Simulation summary

ordered Ga₀.₁₂₅Al₀.₈₇₅N [Cmmm, no. 65] / PBEsol / average volume per atom: 8.4 Å^3/atom
RuCoPtSi₆ [Imm2, no. 44], ε_biax = -0.5% in the (100) plane / PBE / average volume per atom: 14.6 Å^3/atom
Sr₇CaTi₈O₂₄ [Pm3̄m, no. 221], ε_biax = -1% in the (111) plane / PBE / average volume per atom: 12.0 Å^3/atom
SnPtSe4 [P-3m1] / PBE+D3(BJ) / average volume per atom: 22.6 Å^3/atom
Hf₃Al₃C₅ [P6₃/mmc, no. 194] / r²SCAN+SOC / average volume per atom: 11.9 Å^3/atom
CsW₂C₆ [Fd3̄m, no. 227] / PBE / average volume per atom: 21.2 Å^3/atom
PtVGeSi [Pm, no. 6], ε_biax = -3% in the (001) plane / PBEsol / average volume per atom: 14.5 Å^3/atom
L12 Co₃Pt, at 15 GPa / EAM (force field) / average volume per atom: 11.1 Å^3/atom
CaHfTa2O8 [P2], -0.8% uniaxial strain along [001] / PBE / average volume per atom: 12.7 Å^3/atom
ordered Mg₀.₅Cd₀.₅ [P3m1, no. 156], ε_biax = +1.5% in the (0001) plane / CHGNet 0.3.0 (machine-learned potential) / average volume per atom: 22.6 Å^3/atom [lab value: unstrained Mg0.5Cd0.5 (Pmma): volume 21.31 Å³/atom (diffraction)]
Sc₂O₃ [R3̄c, no. 167], at 6 GPa / MACE-MPA-0 (machine-learned potential) / average volume per atom: 11.5 Å^3/atom [lab value: Sc2O3 (Ia-3) at ambient pressure: volume 11.92 Å³/atom (diffraction)]
monoclinic WP₂, +1.2% uniaxial deformation along [001] / PBE / average volume per atom: 14.9 Å^3/atom [lab value: unstrained WP2 (C2/m): volume 14.60 Å³/atom (diffraction)]
Hf4VCN4 [R3m] / SevenNet-l3i5 (machine-learned potential) / average volume per atom: 11.3 Å^3/atom
HfMoO5 [Pm], -1.5% biaxial strain in the (001) plane / PET-OMat-S+D3(BJ) (machine-learned potential) / average volume per atom: 13.3 Å^3/atom
CrBr2 [P-1], -1% biaxial strain in the (001) plane / PBE+D3(BJ) / average volume per atom: 25.3 Å^3/atom
BaTiO₃ [C222₁, no. 20], ε_biax = +1.6% in the (001) plane / PET-OMAD-S+D3(BJ) (machine-learned potential) / average volume per atom: 13.0 Å^3/atom [lab value: unstrained BaTiO3 (R3m): volume 12.84 Å³/atom (diffraction)]
InGaPAs [P3m1, no. 156], ε_biax = -1.6% in the (0001) plane / PBEsol / average volume per atom: 23.4 Å^3/atom
ZrW₂ [Fd3̄m, no. 227], +2.4% uniaxial deformation along [111] / PBEsol / average volume per atom: 18.3 Å^3/atom [lab value: unstrained ZrW2 (Fd-3m): volume 18.36 Å³/atom (diffraction)]
shandite Co₃Sn₂S₂, ε_biax = -3% in the (112̄0) plane / PET-OMat-S (machine-learned potential) / average volume per atom: 15.2 Å^3/atom [lab value: unstrained Co3Sn2S2 (R-3m): volume 15.54 Å³/atom (diffraction)]
NaBS₂ [P2₁/c, no. 14] / PBEsol / average volume per atom: 24.9 Å^3/atom [lab value: NaBS2 (R-3c): volume 20.65 Å³/atom (diffraction)]
BaLuNi2O5 [P4/mmm] / PBE+U / average volume per atom: 12.5 Å^3/atom
Cu₂GaAlO₄ [P3̄m1, no. 164], +1% uniaxial deformation along [112̄0] / PBEsol / average volume per atom: 10.5 Å^3/atom
Pt3Al [Pm-3m], -1.6% biaxial strain in the (001) plane / PET-OMat-S (machine-learned potential) / average volume per atom: 14.8 Å^3/atom
Eu₃In₂O₅F₂ [I4/mmm, no. 139] / PBEsol / average volume per atom: 15.4 Å^3/atom
TiMoN₂ [R3̄m, no. 166] / PBEsol / average volume per atom: 9.6 Å^3/atom
NaOH [Pbcm, no. 57] / PBEsol+D3 / average volume per atom: 9.0 Å^3/atom [lab value: NaOH (P21/m): volume 10.98 Å³/atom (diffraction)]
BaB₆ [Pm3̄m, no. 221] / r²SCAN / average volume per atom: 11.1 Å^3/atom [lab value: volume 11.11 Å³/atom (diffraction)]
L12 Fe3Ni [Pm-3m], at 3 GPa / PET-OMat-S (machine-learned potential) / average volume per atom: 10.2 Å^3/atom
ordered AlP₀.₅Sb₀.₅ [R3m, no. 160] / SevenNet-0+D3(BJ) (machine-learned potential) / average volume per atom: 23.9 Å^3/atom
Hf₂Nb₂TiC₅ [I4mm, no. 107] / PBEsol / average volume per atom: 11.3 Å^3/atom
Zn2STe [Cm] / SevenNet-0 (machine-learned potential) / average volume per atom: 24.7 Å^3/atom
In3NSb2 [P3m1] / r²SCAN / average volume per atom: 28.1 Å^3/atom